C6H2Br2Cl3NO (P21/c): calculated and measured properties

Volume. Calculations give 16.94 Å³/atom with r2SCAN+rVV10. In the lab it is 17.71 Å³/atom (150 K, diffraction).